Calculated properties

r2SCAN run on ThCr2Si2-type LaNi2As2, (001) slab, no spin finished: surface energy σ = 1.05 J/m²
Our DFT code (r2SCAN) run on (Li, Ag)-codoped CuGaSe2 (10^18.5 and 10^20.7 cm⁻³, respectively) annealed at 350 °C following growth at 350 °C with anion share 1, copper share 0.6 and a hydrogen partial pressure of 10^−2 bar finished: E_A − E_V = 0.0408 eV
r2SCAN+rVV10 run on radium silver arsenide (RaAgAs) (P6_3/mmc, no. 194) finished: enthalpy of formation = -0.84 eV per atom
vdW-DF3-opt2 run on PbSeO3 (P2_1/m, no. 11) finished: density ρ = 7.00 g/cm^3, energy relative to the most stable decomposition products = -58 meV per atom [experiment: density = 7.07 g/cm³ (molybdomenite)]
r2SCAN run on LaEu2O4Br (R-3m, no. 166) finished: enthalpy of formation = -3.12 eV per atom
RPBE adsorption energies and vibrations in a desorption rate by detailed balance run on Pt3Au/Ir(111) slab strained by +2% and held at 120 °C finished: desorption T = 317 K
r2SCAN run on scandium rhodium boride (ScRh3B2) (P6/mmm, no. 191) finished: volume = 12.6 Å³ per atom
VASP (PBE+U) run on Mg impurity in Al18Ga18N36 finished: energy level above the valence-band maximum (VBM) = 0.5171 eV, log10 of the capture coefficient for holes = -4.84 cm³/s, temperature of the DLTS peak = 211 K, emitted photon energy hν = 3.29 eV
r2SCAN run on Na2BaAgH5 (I4/mcm) finished: volume = 14.6 Å³ per atom
r2SCAN run on Nd-Ni-Al compound NdNiAl (Pnma, no. 62) finished: volume = 19.2 Å³ per atom
r2SCAN+rVV10 run on half-Heusler YNiSb, (110) slab, no spin finished: surface energy σ = 1.56 J/m²
r2SCAN run on lithium aluminum tantalum oxide (Li7AlTa2O10) (P-1, no. 2) finished: density ρ = 5.59 g/cm^3, energy relative to the most stable decomposition products = 13 meV per atom, cohesion energy = 5.70 eV per atom
HSE06 run on lead tin oxide (PbSnO3) (Imma, no. 74) finished: calculated energy gap = 2.90 eV [experiment: PbSnO3 (Fd-3m): band gap = 2.8 eV (powder, UV-vis diffuse reflectance)]
PBE run on strontium lanthanum indium nitride (Sr2La7In3N3) (Cmmm, no. 65), (010) slab finished: surface energy σ = 0.67 J/m²
r2SCAN+rVV10 run on cesium silver zirconium telluride (Cs2Ag2ZrTe4) (C222, no. 21) finished: volume = 36.2 Å³ per atom [experiment: volume = 35.74 Å³/atom (diffraction)]
r2SCAN+rVV10 run on RbOH (Cmc2_1, no. 36) finished: volume = 15.3 Å³ per atom
r2SCAN run on hafnium zirconium oxide (HfZrO4) (P2_1, no. 4) finished: bulk modulus = 214 GPa
BEEF-vdW run on rhodium tin telluride (RhSnTe2) (R-3m, no. 166) finished: volume = 26.3 Å³ per atom
PET-OMat corrected by r2SCAN, by classical dynamics run on Na3Er2Cl9 (R32), element: Na, temperature: 600, vacancies: 2 (remark: the mean slope of a curved Arrhenius plot) finished: activation energy of sodium self-diffusion with 2% vacancies on the sodium sublattice from molecular dynamics with a DFT-corrected interatomic potential = 0.99 eV
r2SCAN+rVV10 run on Zr-Re-Rh compound Zr2ReRh (Fm-3m, no. 225), (110) slab finished: surface energy σ = 2.61 J/m²
r2SCAN run on Ba2SrPd2 (R-3), (02-21) surface finished: surface energy σ = 0.50 J/m²
r2SCAN+rVV10 run on Ba3(O2)2I2 (C2/c) finished: calculated energy gap = 3.46 eV
r2SCAN run on rubidium bismuth scandium oxide (RbBiSc2O6) (R-3, no. 148) finished: density ρ = 4.37 g/cm^3, cohesion energy = 5.29 eV per atom
Our DFT code (PBE) run on platinum on the (0001) face of ruthenium (temperature 400 °C, pressure 10000 Pa) finished: minimum energy change for swapping with a second-layer atom = 0.61 eV, E_a(O + H) = 0.67 eV, barrier for the reaction of OH with atomic hydrogen = 0.28 eV, log10(cleaning time/s) = -6.54